{"compound": "Li6PO5I", "space_group": "F-43m", "system": "on the lattice of Li6PO5Br", "method": "HSE06", "average distance from each atom to its closest neighbor [angstrom]": 1.853, "average I-site bond length (12 nearest neighbors) [angstrom]": 2.929}
{"compound": "Mg2Cd2ZnTe5", "space_group": "I-4m2", "method": "PBEsol", "enthalpy of formation [eV per atom]": -0.55}
{"compound": "TaZnGaAl", "space_group": "I-4m2", "method": "r²SCAN", "volume per atom [A^3/atom]": 15.4}
{"compound": "tetragonal Ti-Nb-In compound Ti2NbIn", "space_group": "P4/mmm", "method": "PBEsol", "enthalpy of formation [eV per atom]": -0.19}
{"compound": "cubic titanium aluminum gallium carbide (Ti6AlGaC2)", "space_group": "Fm-3m", "method": "PET-OMAD-S (machine-learned potential)", "enthalpy of formation [eV per atom]": -0.66}
{"compound": "Sc2TiGa", "space_group": "P4/mmm", "method": "r²SCAN", "mass density [g/cm^3]": 4.362, "average distance from each atom to its closest neighbor [angstrom]": 2.938, "unit-cell parameter a [angstrom]": 3.200, "c-axis length [angstrom]": 7.712, "average Ti-site bond length (12 nearest neighbors) [angstrom]": 3.098}
{"compound": "monoclinic scandium yttrium aluminum oxide (ScY2AlO6)", "space_group": "C2/m", "system": "cell parameters taken from ScIn2AlO6", "method": "HSE06+BSE", "refractive index at 589 nm including excitonic effects": 2.072}
{"compound": "tetragonal zirconium tantalum silicide (ZrTaSi)", "space_group": "I4/mmm", "system": "sheared by +3% between the [001] and [100] axes", "method": "HSE06", "remark": "without LO-TO splitting", "highest phonon wavenumber at q = 0 (without LO–TO splitting) [1/cm]": 357}
{"compound": "LuTiN2", "space_group": "R-3m", "method": "r²SCAN", "mass density [g/cm^3]": 9.335, "average distance from each atom to its closest neighbor [angstrom]": 2.202, "unit-cell parameter a [angstrom]": 3.152, "c-axis length [angstrom]": 15.56, "average Lu-site bond length (6 nearest neighbors) [angstrom]": 2.306}
{"compound": "tetragonal W-Mn-Ir-Rh compound WMnIrRh", "space_group": "I-4m2", "method": "PBEsol", "remark": "not the ground state", "elastic tensor component C12 [GPa]": 188.9, "elastic tensor component C13 [GPa]": 212.8, "elastic tensor component C33 [GPa]": 535.9, "elastic tensor component C44 [GPa]": 199.6, "maximum spin magnetic moment on a single atom [μ_B]": 1.798, "Hill-averaged Poisson ratio": 0.250}
{"compound": "monoclinic Cs2SnGeF2Br4", "space_group": "Pm", "method": "LDA", "theoretical Eg [eV]": 2.49}
{"compound": "monoclinic ordered InP0.5Sb0.5", "space_group": "C2/m", "method": "PET-OMat-S (machine-learned potential)", "enthalpy of formation [eV per atom]": 0.02}
{"compound": "cubic Ti-Ta-Nb-Ir compound TiTaNbIr", "space_group": "F-43m", "system": "-1% (001) biaxial strain", "method": "r²SCAN", "volume per atom [A^3/atom]": 16.0}
{"compound": "hexagonal-diamond Ge", "space_group": "P6_3/mmc", "system": "+2.4% (0001) biaxial strain", "experimental value": "unstrained Ge (Fd-3m): volume = 22.63 Å³/atom (diffraction)", "method": "r²SCAN", "volume per atom [A^3/atom]": 23.7}
{"compound": "rhombohedral ordered Sr0.5Ca0.5Te", "space_group": "R-3m", "method": "PBEsol", "remark": "without LO-TO splitting", "highest phonon wavenumber at q = 0 (without LO–TO splitting) [1/cm]": 195}
{"compound": "tetragonal yttrium nickel mercury germanide (YNiHgGe2)", "space_group": "I-4m2", "system": "+2.25% (001) biaxial strain", "method": "r²SCAN", "lattice strain Δd/d0 of the (001) planes [%]": -2.302}
{"compound": "orthorhombic Cs3RbC4N4", "space_group": "Fmm2", "method": "r²SCAN", "conduction-band effective mass [m0]": 1.15}
{"compound": "trigonal Y3As2Bi", "space_group": "P-3m1", "method": "rev-vdW-DF2", "DOS near EF (about ±0.2 eV) [states/eV per atom]": 0.225}
{"compound": "orthorhombic AgHSe", "space_group": "Aem2", "system": "+3% (100) biaxial strain", "method": "r2SCAN+D3(BJ)", "lowest zone-centre optic mode frequency (negative when imaginary) [1/cm]": 47.71}
{"compound": "PdNi2AgSn2", "space_group": "Cmmm", "system": "+2.4% biaxial strain in the (100) plane, other dimensions held", "method": "PBEsol", "lowest zone-centre optic mode frequency (negative when imaginary) [1/cm]": 34.64}
{"compound": "monoclinic SnGe2SiO8", "space_group": "P2/m", "method": "r²SCAN", "conduction-band effective mass [m0]": 0.29}
{"compound": "Y3Sc2InN6", "space_group": "P4/mmm", "method": "HSE06", "volume per atom [A^3/atom]": 13.2}
{"compound": "cubic Hf-Pt-Ni-Zn compound HfPtNiZn", "space_group": "F-43m", "system": "+2% (111) biaxial strain", "method": "HSE06", "volume per atom [A^3/atom]": 15.6}
{"compound": "NbW3Ti2C3", "space_group": "P3m1", "system": "on the lattice of NbW3Mo2C3", "method": "revTPSS", "DOS near EF (about ±0.2 eV) [states/eV per atom]": 0.413}